Simulation summary

Within DFT-HSE06, GeSiO4 (space group Cmmm) (+3.38% shear strain between [001] and [100]) is found to have a calculated direct band gap of 5.114 eV. GaInS<sub>3</sub> (space group R32) (+1.6% (0001) biaxial strain) was studied in DFT-PBEsol (remark: doubtful: the gap is so narrow that the bands may be inverted), where its effective mass of electrons equals 0.06 mₑ. Within HSE06@PBE, AlGa<sub>2</sub>In<sub>3</sub>P<sub>6</sub> (space group Cm) (+1.5% (001) biaxial strain) is found to have a calculated direct band gap of 1.804 eV. Within HSE06@PBE, AlGa<sub>2</sub>InO<sub>6</sub> (space group Cm) (at 3 GPa) is found to have a calculated direct band gap of 3.491 eV. W2SSe3 (space group P3m1) (-0.5% uniaxial strain along [1-100]) was studied in DFT-r2SCAN, where its calculated band gap equals 0.93 eV. Within DFT-r2SCAN, MoFe2B4 (space group Immm) (-1.5% uniaxial strain along [010]) is found to have a DOS within ~0.2 eV of E<sub>F</sub> of 0.398 states/eV per atom, a DOS spin polarization near E<sub>F</sub> of -44.24 % and a maximum site-projected spin moment of 1.195 μB. Measurements on NiTe2 (P-3m1) find a volume of 22.94 Å³/atom (diffraction). Within PBE+D3(BJ), 1T-NiTe2 (space group P-3m1) is found to have a volume per atom of 21.8 Å3/atom. AlGaAs2 (space group F-43m) was studied in DFT-PBE, where its energy relative to the P-4m2 ordering equals -0.876 meV per atom. Within PET-OMat-S (machine-learned potential), TiHfSr<sub>2</sub>O<sub>6</sub> (space group Pmm2) (-1.5% (100) biaxial strain) is found to have a volume per atom of 13.1 Å3/atom. Within DFT-PBE, In2Al2P3Sb (space group Cmm2) is found to have a hole effective mass m<sub>h</sub>* harmonically averaged over directions of 0.150 mₑ. Cu<sub>3</sub>Ca<sub>2</sub>O<sub>4</sub>Cl<sub>2</sub> (space group I4/mmm) was studied in SevenNet-0 (machine-learned potential), where its volume per atom equals 16.0 Å3/atom. TiSnTe<sub>4</sub> (space group P-3m1) was studied in rev-vdW-DF2, where its theoretical density equals 6.341 g/cm3, its ⟨d<sub>NN</sub>⟩ equals 2.878 Å, its a equals 3.974 Å, its unit-cell edge length c equals 12.96 Å and its average of the 6 shortest interatomic distances from the Sn site equals 2.946 Å. Within DFT-PBEsol, Pt4GeSi3 (space group P21) is found to have a volume per atom of 15.2 Å3/atom. Within DFT-r2SCAN, Ti<sub>3</sub>ZrSr<sub>4</sub>O<sub>12</sub> (space group Pmmm) is found to have a hole effective mass m<sub>h</sub>* harmonically averaged over directions of 1.300 mₑ. Within DFT-PBEsol, TiZrHf<sub>2</sub>O<sub>8</sub> (space group P-42m) (+1.2% (001) biaxial strain) is found to have a volume per atom of 10.8 Å3/atom. Within PW91, ZnMg<sub>3</sub>O<sub>4</sub> (space group P-6m2) is found to have a volume per atom of 11.4 Å3/atom. Within DFT-PBEsol, Ru<sub>4</sub>GeSi<sub>3</sub> (space group R3) is found to have a G<sub>H</sub> of 104.8 GPa, an aggregate Young's modulus Y (VRH) of 271.7 GPa, a stiffness matrix element C11 of 380.6 GPa, a stiffness matrix element C12 of 154.3 GPa and a stiffness matrix element C13 of 131.3 GPa. TaScBa<sub>2</sub>O<sub>6</sub> (space group Pmm2) (+1.5% strain applied along the [100] axis) was studied in rSCAN (remark: doubtful), where its hole effective mass m<sub>h</sub>* harmonically averaged over directions equals 1.644 mₑ. silver chromium disulfide (space group R3m) was studied in PW91, where its net magnetic moment μ equals 0.75 Bohr magnetons per atom. pyrophanite (MnTiO3) (space group R-3) (-1% uniaxial strain along [0001]) was studied in DFT-PBEsol, where its mean strain normal to the load axis equals 0.261 %. Experiment gives SiC (β, cubic, F-43m) a formation enthalpy of -65.3 kJ/mol (298 K). 24R-SiC (space group R3m) was studied in optB88-vdW (remark: doubtful: it includes the strain energy of another functional's geometry), where its ΔE<sub>f</sub> equals -0.31 eV per atom. PdNiSi2 (space group Pmn21) was studied in PET-OMat-S (machine-learned potential), where its G<sub>H</sub> equals 55.59 GPa and its aggregate Young's modulus Y (VRH) equals 148.4 GPa. Within PW91, YSc<sub>2</sub>N<sub>3</sub> (space group P-3m1) is found to have a volume per atom of 12.6 Å3/atom. When Cs2ReCl6 (Fm-3m) is measured, the volume is 29.96 Å³/atom (diffraction). Cs2ReCl6 (space group Fm-3m) was studied in DFT-r2SCAN, where its volume per atom equals 30.9 Å3/atom.